Computed values

At the AM05 level, tungstia (space group P-42_1m) (+1.5% biaxial strain in the (001) plane, other dimensions held) shows a calculated band gap of 1.44 eV. Experiment gives unstrained WO3 (P21/c) a band gap of 2.8 eV (approximate).

At the PBE+D3(BJ) level, GeSiC2 (space group P-6m2) (-1% uniaxial strain along [0001]) shows an a of 3.161 Å, a unit-cell parameter c of 6.621 Å, a theoretical density of 3.615 g/cm3, a mean nearest-neighbour distance of 1.825 Å, a smallest first-neighbour distance of silicon of 1.825 Å and a maximum first-shell Si–neighbour separation r_max of 1.825 Å.

At the PBE level, MoVS4 (space group P-6m2) shows a mean density of states in a window of roughly ±0.2 eV centred on E_F of 0.278 states/eV per atom, a degree of spin polarisation around E_F of -39.55 % and a maximum local spin moment of 0.708 Bohr magnetons.

According to B3LYP, SnPbO3 (space group Amm2) (on the lattice of SnGeO3) has a calculated direct band gap of 4.863 eV. In the lab, unstrained SnPbO3 (Fd-3m) shows a band gap of 2.8 eV (powder, UV-vis diffuse reflectance).

At the PBE level, VNiSi (space group F-43m) shows a total magnetic moment per atom of 0.31 μ_B/atom.

At the HSE06@PBE level, a sheet of ZrSnS4 shows a calculated band gap of 1.13 eV.

At the PET-OMAD-S (machine-learned potential) level, Zr5CN4 (space group R-3m) shows a formation energy from the elements of -1.79 eV/atom.

According to LDA, La3ScO6 (space group Cm) has a theoretical density of 6.281 g/cm3, a mean nearest-neighbour distance of 2.208 Å, an a of 13.17 Å, a b of 3.897 Å, a unit-cell parameter c of 6.328 Å and an angle β between the conventional lattice vectors a and c of 114.7 deg.